Calculated properties

PBE run on NbO6RuSr2 (space group I4/m, tetragonal), (001) biaxial strain, ε = +2.25% finished: mean atomic volume = 13.2 Å^3/atom
vdW-DF2 run on Cr2F5 (space group C2/c, monoclinic), ↑↓↑↓ spin stacking of (110) planes finished: mean atomic volume = 13.2 Å^3/atom; vs expt.: Cr2F5 (C2/c): volume = 12.85 Å³/atom (diffraction)